compound & space group & system & functional & remark & atomic volume [Å³ per atom] & experiment \\
\hline
In3Ga2AlN6 & Cm & - & r2SCAN & - & 13.2 & - \\
PbSnHfTiO$_6$ & F$\bar{4}$3m, No. 216 & external pressure of 9 GPa & PBEsol & - & 12.4 & - \\
CsLiH$_4$SO$_5$ & Cm, No. 8 & -1.5% isotropic strain within the (001) plane & PET-OMat-S+D3(BJ) (machine-learned potential) & - & 12.3 & unstrained CsLiH4SO5 (Cm): volume 12.84 Å³/atom (diffraction) \\
rock-salt PbSe & Fm-3m & - & PBEsol & - & 28.4 & volume 28.67 Å³/atom (298 K, diffraction) \\
ZrSnS4 & P-4m2 & - & PBE & - & 22.0 & - \\
Ta$_3$Ni$_2$Si & Fd$\bar{3}$m, No. 227 & - & MACE-MPA-0 (machine-learned potential) & - & 14.6 & - \\
β-tin Si & I4$_1$/amd, No. 141 & - & GFN1-xTB (tight binding) & - & 16.8 & Si (Fd-3m): volume 20.02 Å³/atom (298 K, diffraction) \\
Sc5Al2N7 & R-3m & +0.5% biaxial strain in the (0001) plane & PET-OMat-S (machine-learned potential) & - & 10.7 & - \\
Bi$_2$WO$_6$ & Aea2, No. 41 & -0.8% uniaxial strain parallel to [001] & SevenNet-0 (machine-learned potential) & - & 14.4 & unstrained Bi2WO6 (Pca21): volume 13.55 Å³/atom (diffraction) \\
AlTaO$_4$ & I4$_1$md, No. 109 & - & PBE & - & 10.6 & AlTaO4 (C2/m): volume 11.73 Å³/atom (diffraction) \\
InGa$_5$PAs$_5$ & P3m1, No. 156 & - & GFN1-xTB (tight binding) & - & 23.9 & - \\
MgZnO2 & P-6m2 & -1% biaxial strain in the (10-10) plane & rigid-ion Morse (force field) & - & 10.9 & - \\
TiSiO$_4$ & P$\bar{6}$m2, No. 187 & +1% uniaxial strain parallel to [1$\bar{1}$00] & LDA & - & 20.1 & - \\
ZrTiO$_4$ & Cmmm, No. 65 & -0.5% isotropic strain within the (001) plane & PBEsol & - & 11.4 & - \\
Sn$_2$Si$_3$C$_5$ & R3m, No. 160 & - & PBE & - & 12.8 & - \\
Nb$_3$Mo$_3$C$_4$ & P4mm, No. 99 & -0.8% isotropic strain within the (001) plane & r2SCAN & - & 12.2 & - \\
ZrSiC2 & R3m & +2.25% uniaxial strain along [0001] & PET-MAD-S 1.6+D3(BJ) (machine-learned potential) & - & 13.4 & - \\
InGaSb2 & Pm & - & LDA & - & 31.1 & - \\
AuNiPdSn & P3m1, No. 156 & -1.2% isotropic strain within the (11$\bar{2}$0) plane & PBEsol & - & 17.6 & - \\
LaScB$_2$S$_6$ & R$\bar{3}$, No. 148 & - & PBEsol & - & 21.4 & - \\
Cs$_2$PtC$_2$ & P$\bar{3}$m1, No. 164 & - & PET-MAD-S 1.6 (machine-learned potential) & - & 29.0 & volume 28.71 Å³/atom (diffraction) \\
NbNiSi & F-43m & -2.25% biaxial strain in the (111) plane & PBE & - & 14.9 & - \\
ZrSSe & P3m1, No. 156 & +1.2% uniaxial strain parallel to [11$\bar{2}$0] & GFN1-xTB (tight binding) & doubtful: it relaxed to a cell whose proportions differ from the given one's by over 8% & 23.1 & - \\
PbSnO$_2$ & R3m, No. 160 & - & PET-MAD-S 1.6 (machine-learned potential) & - & 18.5 & - \\
WTiO4 & Cmmm & - & PBE & - & 11.0 & - \\
CoNi3Si8 & Cmmm & - & GFN1-xTB (tight binding) & - & 14.5 & - \\
TaW$_2$MoTe$_8$ & Pmm2, No. 25 & - & r²SCAN+rVV10 & - & 26.1 & - \\
Mn$_3$ZnSSe$_3$ & Pm, No. 6 & - & PBE & - & 24.4 & - \\
TaNbN2 & P3m1 & - & SevenNet-0 (machine-learned potential) & - & 13.3 & - \\
Ga$_4$As$_3$P & P$\bar{4}$3m, No. 215 & - & GFN1-xTB (tight binding) & - & 23.6 & - \\
hexagonal LaCl$_3$ & - & - & PBEsol & - & 25.7 & - \\
GeSiN$_2$O & P2$_1$, No. 4 & - & PBEsol & - & 12.9 & - \\